AgC6N5H4 (P-1): theory against experiment

### Volume
| source | value | notes |
|---|---|---|
| r²SCAN+rVV10 | 10.3 Å³/atom | calculated |
| expt. | 11.02 Å³/atom | 298 K, diffraction |